quadruple perovskite PrCu3Fe4O12: theory against experiment

Volume
- calculated, r2SCAN+U: 10.18 Å³/atom
- expt.: 10.11 Å³/atom (100 K, diffraction)
- expt.: 10.15 Å³/atom (300 K, diffraction)